First-principles data

compound & symmetry & case & functional & remark & result & experiment \\
\hline
Zr$_6$AlO & No. 148 & - & r2SCAN+D3(BJ) & - & DOS within ~0.2 eV of E$_F$ 0.808 states/eV per atom & - \\
Al$_4$BP$_5$ & No. 160 & - & GFN1-xTB (tight binding) & - & bulk modulus B 81 GPa & - \\
SrV2O6 & C2/m & - & optB88-vdW & - & atomic volume 13.2 Å3/atom & SrV2O6 (Pnma): volume 12.49 Å³/atom (diffraction) \\
CaLu$_2$SbN & No. 123 & - & DFT-r2SCAN & - & DOS within ~0.2 eV of E$_F$ 0.715 states/eV per atom; isotropically averaged Drude plasma energy 4.987 eV; ω$_p$ (basal plane) 4.749 eV; bare c-axis plasma frequency ω$_p$,c 5.432 eV; directionally averaged resistivity–mean free path product 10.95 10⁻¹⁶ Ω m²; ρ$_{0λ}$ within the basal plane 11.99 10⁻¹⁶ Ω m² & - \\
Co$_2$Zn$_2$Ge & No. 164 & - & PET-OMat-S (machine-learned potential) & - & heat of formation -0.08 eV per atom & - \\
In2Si2O7 & P21/c & - & HSE06+BSE & - & real part of the complex refractive index at 589 nm with excitonic effects 1.906 & - \\
In2Al3As3P2 & Imm2 & - & DFT-r2SCAN & - & effective mass of electrons 0.22 m0 & - \\
CsMg$_4$PAs$_2$ & No. 123 & at 4.5 GPa & r2SCAN+D3(BJ) & without LO-TO splitting & highest optical phonon frequency at Γ 352 cm⁻¹ & - \\
AuCd-type MoIr & - & - & DFT (LDA) & - & atomic volume 14.4 Å3/atom & volume 14.64 Å³/atom (diffraction) \\
YHfP2 & C2/m & - & DFT-HSE06 & - & DOS within ~0.4 eV of E$_F$ 0.296 states/eV per atom & - \\
Ta$_4$CoP & No. 97 & - & DFT-HSE06 & - & atomic volume 15.3 Å3/atom & - \\
TiTaAgAl5 & P4/mmm & - & HLE17 & - & DOS within ~0.2 eV of E$_F$ 0.754 states/eV per atom & - \\
Y$_2$IrRh & No. 225 & - & DFT-PBEsol & - & heat of formation -0.79 eV per atom & - \\
Au$_2$Ag$_2$Al & No. 139 & - & DFT-r2SCAN & - & ρ$_0$ × λ (∥ c) 12.88 10⁻¹⁶ Ω m² & - \\
ZnLaLuSiO$_6$ & No. 146 & - & DFT-r2SCAN & - & heat of formation -3.07 eV per atom & - \\
Sn$_3$Se$_4$TeS & No. 8 & in the unit cell of Pt$_3$Se$_4$TeS & optB88-vdW & - & computed E$_g$ 0.00 eV & - \\
LiCdInSe$_3$ & No. 1 & - & DFT-HSE06 & - & atomic volume 27.2 Å3/atom & - \\
CSi$_3$ & No. 160 & - & DFT-PBEsol & - & atomic volume 14.3 Å3/atom & - \\
ScGaAl$_2$N$_4$ & No. 156 & uniaxial strain ε = -1% along [0001] & PBEsol on HSE06 bands+SOC & - & orientation-averaged electron mobility at 300 K 44.98 cm2/V·s; electron mobility along the stress direction at 300 K 0.165 cm2/V·s; average electron mobility perpendicular to the stress at 300 K 67.38 cm2/V·s; directionally averaged hole mobility at 300 K 19.61 cm2/V·s; μ$_p$ (∥ stress, 300 K) 0.081 cm2/V·s; mean transverse hole mobility μ$_h$ (⊥ loading axis, T = 300 K) 29.38 cm2/V·s & - \\
FrKF$_2$ & No. 166 & - & r2SCAN+D3(BJ) & - & effective mass of electrons 0.39 m0 & - \\
SrZrF6 & Fm-3m & - & DFT-HSE06 & - & computed E$_g$ 9.35 eV & - \\
Hf$_3$Se$_3$S$_2$Te & No. 1 & - & rVV10 & - & atomic volume 26.1 Å3/atom & - \\
ScSb (scandium antimonide) & No. 194 & - & DFT-r2SCAN & - & atomic volume 26.0 Å3/atom & ScSb (Fm-3m): volume 25.05 Å³/atom (diffraction) \\
Sn4GeTe5 & I4 & - & PET-OMat-S (machine-learned potential) & - & atomic volume 32.1 Å3/atom & - \\
Ta6C3N & R3 & - & DFT-PBEsol & - & C$_{33}$ 470.4 GPa; C$_{44}$ 135.0 GPa; Poisson's ratio (Hill) 0.300; longitudinal acoustic velocity (polycrystalline average) 5.704 km/s; S-wave velocity of the polycrystalline material 3.050 km/s; elastic Debye temperature θ$_D$ 437.4 K & - \\
B19 TiAu & - & - & LAK & - & DOS within ~0.2 eV of E$_F$ 0.708 states/eV per atom; average Fermi velocity 3.810 10⁵ m/s; spin polarization around the Fermi energy 3.25 %; maximum local spin moment 0.962 μ_B & ordered moment 0.15 μB (for Ti, at 2 K, by neutron diffraction, on a polycrystal) \\
NiAgBi2 & P-3m1 & - & DFT-HSE06 & - & atomic volume 22.5 Å3/atom & - \\
CdSnAsSb & R3m & +3% uniaxial strain along [0001] & PET-OMat-S (machine-learned potential) & - & wavenumber of the lowest-lying optical phonon at the Brillouin zone centre (negative if imaginary) 36.66 cm⁻¹ & - \\
MgZn4SeTe4 & Imm2 & - & MACE-MPA-0 (machine-learned potential) & - & bulk modulus B 45 GPa & - \\
Ga$_3$BP$_4$ & No. 160 & uniaxial strain ε = -1% along [0001] & DFT (LDA) & - & computed E$_g$ 0.79 eV & - \\
Ti$_4$TaPd$_3$ & No. 123 & - & DFT-HSE06 & - & heat of formation -0.44 eV per atom & - \\
beta′-MoO3 & P21/c & -2% biaxial strain in the (001) plane & DFT-PBEsol & - & wavenumber of the lowest-lying optical phonon at the Brillouin zone centre (negative if imaginary) 35.67 cm⁻¹; mean high-frequency relative permittivity 6.358; orientationally averaged refractive index in the long-wavelength limit 2.522 & unstrained MoO3 (Pnma): electronic permittivity 5.31, refractive index 2.3 \\